DFT results

CSe2 (space group Cmce) / DFT-HSE06 (remark: doubtful: it includes the strain energy of another functional's geometry) / heat of formation: 0.72 eV atom⁻¹
MgAuSb (space group P63/mmc) / DFT-r2SCAN / heat of formation: -0.16 eV atom⁻¹
La4Bi3Te (space group P2/c) / MS-PBEl (remark: doubtful: it includes the strain energy of another functional's geometry) / heat of formation: -1.29 eV atom⁻¹
Rb2KAg3Sb2 (space group R-3m) / MACE-MPA-0 (machine-learned potential) / heat of formation: -0.34 eV atom⁻¹
WNb (space group Cmme) / DFT-r2SCAN / heat of formation: -0.04 eV atom⁻¹
K2TeBr4I2 (space group C2/m) / DFT-r2SCAN / heat of formation: -1.19 eV atom⁻¹
SrMgS2O8 (space group R-3) / WC (remark: doubtful: it includes the strain energy of another functional's geometry) / heat of formation: -2.13 eV atom⁻¹
Zr6WPd (space group I4/mmm) / AM05 (remark: doubtful: it includes the strain energy of another functional's geometry) / heat of formation: -0.10 eV atom⁻¹
TiTa2Mo (space group Immm) / DFT-r2SCAN / heat of formation: -0.07 eV atom⁻¹
TiCrAl6 (space group P4/mmm) / MACE-MPA-0 (machine-learned potential) / heat of formation: -0.26 eV atom⁻¹
C18H10Te2 (space group P2_1/c) / rVV10 / heat of formation: 0.02 eV atom⁻¹
Mo3Au (space group Pm-3n) / DFT-r2SCAN / heat of formation: 0.17 eV atom⁻¹
C5H4P2O3Se2 (space group P-1) / r2SCAN+D3(BJ) / heat of formation: -0.12 eV atom⁻¹
Pt3Al (space group Cmmm) / DFT-PBEsol / heat of formation: -0.60 eV atom⁻¹; vs lab value: Pt3Al (P4/mbm): formation enthalpy = -280 kJ/mol (quoted from the de Boer 1988 and Pretorius 1991 compilations)
Ge2SeS3 (space group Pmc2_1) / SG4 (remark: doubtful: it includes the strain energy of another functional's geometry) / heat of formation: -0.02 eV atom⁻¹
IrSnTe4 (space group P2/m) / MACE-MPA-0 (machine-learned potential) (remark: doubtful: it includes the strain energy of another functional's geometry) / heat of formation: -0.25 eV atom⁻¹
La2Rh2PdGa3 (space group Amm2) / PET-MAD-S 1.6 (machine-learned potential) / heat of formation: -0.91 eV atom⁻¹
GeIn2S4 (space group I-4m2) / DFT-r2SCAN / heat of formation: -0.46 eV atom⁻¹
C6H6N2O2Se (space group P-1) / rVV10 / heat of formation: -0.19 eV atom⁻¹
CuAgSiSSe2 (space group P21) / DFT-HSE06 / heat of formation: -0.43 eV atom⁻¹
Fe3CoPtNi7 (space group Pmm2) / PET-OMat-S (machine-learned potential) / heat of formation: -0.10 eV atom⁻¹
AgCrRh2 (space group P4/mmm) / DFT-PBEsol / heat of formation: 0.04 eV atom⁻¹
ScBiS3 (space group R3c) / PET-OMAD-S (machine-learned potential) / heat of formation: -1.15 eV atom⁻¹
CdSiP2 chalcopyrite / MS1 / heat of formation: -0.22 eV atom⁻¹; vs lab value: formation enthalpy = -108.8 kJ/mol
Hf2BiAs (space group R-3m) / PET-MAD-S 1.6 (machine-learned potential) / heat of formation: -0.61 eV atom⁻¹
MnS2 (space group P-3m1) / vdW-DF-cx / heat of formation: -0.78 eV atom⁻¹; vs lab value: MnS2 (Pa-3): formation enthalpy = -224 kJ/mol (298 K)
LiLuNiSn (space group F-43m) / LAK / heat of formation: -0.52 eV atom⁻¹
Ba2MnSO6 (space group P4/mmm) / DFT-r2SCAN (remark: not the ground state) / heat of formation: -1.97 eV atom⁻¹
CuGeS3 (space group P2_1/m) / rev-vdW-DF2 / heat of formation: -0.31 eV atom⁻¹
LiScZrCoCu2Al3 (space group Pm) / PET-OMat-S (machine-learned potential) / heat of formation: -0.35 eV atom⁻¹
perovskite CsCaH3 (space group Pm-3m) / SevenNet-0 (machine-learned potential) / heat of formation: -0.42 eV atom⁻¹
In7As5Sb2 (space group R3m) / PET-OMAD-S+D3(BJ) (machine-learned potential) / heat of formation: -0.07 eV atom⁻¹